Calculated properties

Measurements on NbO2 (I41/a) find a shear modulus of 97.19 GPa (tetragonal, 296 K, Hill average from single-crystal constants, ultrasonic pulse). r2SCAN gives α-NbO2 [I41/a] a shear modulus μ of 91 GPa and a modulus of elasticity in tension of 242 GPa.

r2SCAN+rVV10 predicts that orthorhombic CdGaON [Pca21] has a B0 of 152 GPa.

HSE06 predicts that Ho3NTe3 [Pnma] (remark: 4f moments left out) has a net magnetization of 0.00 Bohr magnetons per atom.

HSEsol predicts that In4SnS8 [R3m] has a V/N of 23.0 A^3/atom.

r2SCAN predicts that tetragonal ZrCu4Si3 [P4/mmm] has a B0 of 147 GPa.

r2SCAN+rVV10 predicts that RuGa2 [Fddd] has a phonon thermal conductivity κph in the direction where it is highest, from the Boltzmann equation with r2SCAN at 300 K of 11.33 W/mK.

As measured, WB (I41/amd) has a volume of 10.27 Å³/atom (diffraction). PBEsol gives alpha-WB [I41/amd] a V/N of 10.3 A^3/atom.

r2SCAN gives orthorhombic TbMoFe11 [Imm2] (remark: 4f moments left out) a net magnetization of 2.00 Bohr magnetons per atom.

r2SCAN gives hexagonal ErMn6Ge6 [P6/mmm] a ΔEf of -0.29 eV per atom.

PBE0 gives beta-Y2Si2O7 an ε_inf of 2.93, a minimum optical phonon frequency at q = 0 of 115 1/cm and a highest zone-centre phonon wavenumber with the longitudinal-optical (LO) correction of 1155 1/cm.

r2SCAN's bands fitted to HSE06's (with spin-orbit coupling) gives KNO3 phase II an Eg used (HSE06+SOC) of 4.96 eV.

r2SCAN gives tetragonal ScTaPt6 [P4/mmm] a ΔEf of -0.95 eV per atom.

r2SCAN gives orthorhombic MgMnTiO4 [Imma] a TDDFT absorption depth at 30.4 nm of 16.5 nm, a TDDFT absorption depth at 58.4 nm of 9.3 nm, a 30.4 nm reflectivity calculated with time-dependent DFT of 0.66 % and a 58.4 nm reflectivity calculated with time-dependent DFT of 6.6 %.

r2SCAN+rVV10 predicts that a (100)-oriented tetragonal AgSnTe2 surface [P4/mmm] has a surface energy of 0.46 J/m2.

HSE06 predicts that α-Ga4GeO8 [C2/m] has a lattice thermal conductivity κa at 300 K (Boltzmann transport, HSE06 hybrid functional) of 9.32 W/mK, a bb component of the lattice thermal conductivity tensor at 300 K (BTE with HSE06 force constants) of 22.12 W/mK, a phonon thermal conductivity along c at 300 K from Boltzmann transport calculations with the HSE06 hybrid functional of 12.62 W/mK, a MFP below which phonons contribute 50% of κ_lat at 300 K (HSE06, BTE) of 55.9 nm, an isotropic average of κl at 300 K in the absence of isotopic disorder (HSE06 Boltzmann transport calculation) of 15.08 W/mK and a τ_4ph⁻¹/τ_tot⁻¹ for heat-carrying phonons at T = 300 K (HSE06, Boltzmann equation) of 4.5 %.

Experiment gives Mg2Ge (Fm-3m) a bulk modulus of 54.6 GPa (Voigt average from measured stiffnesses). r2SCAN predicts that antifluorite Mg2Ge [Fm-3m] has a B0 of 56 GPa.

r2SCAN+rVV10 predicts that a (11-20)-oriented rhombohedral Bi6TeO12 surface [R-3] has a surface energy of 0.44 J/m2.

r2SCAN predicts that hexagonal Ti6CSe2 [P-62m] has a ρ_calc of 5.89 g/cm3, an energy relative to competing phases of 151 meV per atom, a cohesive energy (E_coh) of 5.26 eV per atom and a DOS(EF) of 0.82 per eV per atom.

r2SCAN+DMFT at 600 K with J = 1.6 eV and a fixed double counting gives YTi2Fe9 [R-3m] (j: 1.6, double counting: fixed, bands: r2scan, kelvin: 600) a resistivity change with the assumed scattering rate scaled by 0.1 of 1 %, a DMFT-calculated S²/ρ in the PM phase at 600 K of 0.0 μW/(cm K²) and a κe(600 K) from paramagnetic DMFT of 9.9 W/mK.

r2SCAN gives MnCoCuGe2 [Pmma] a shear modulus μ of 73 GPa and a modulus of elasticity in tension of 186 GPa.

r2SCAN, with independent particles gives rhombohedral GdThAs2 [R-3m] a k_film(365 nm) of 1.74 and an index of refraction of the film at 365 nm of 3.17.

r2SCANh gives Ti3SnO8 [P2/m] a net magnetization of 0.00 Bohr magnetons per atom.

r2SCAN gives rhombohedral ZnGaPS [R3m] a ρ_calc of 4.12 g/cm3, an energy relative to competing phases of 25 meV per atom and a cohesive energy (E_coh) of 3.39 eV per atom.

r2SCAN gives orthorhombic ScTi2O5 [Cmcm] a ρ_calc of 3.80 g/cm3, an energy relative to competing phases of 0 meV per atom and a cohesive energy (E_coh) of 6.90 eV per atom.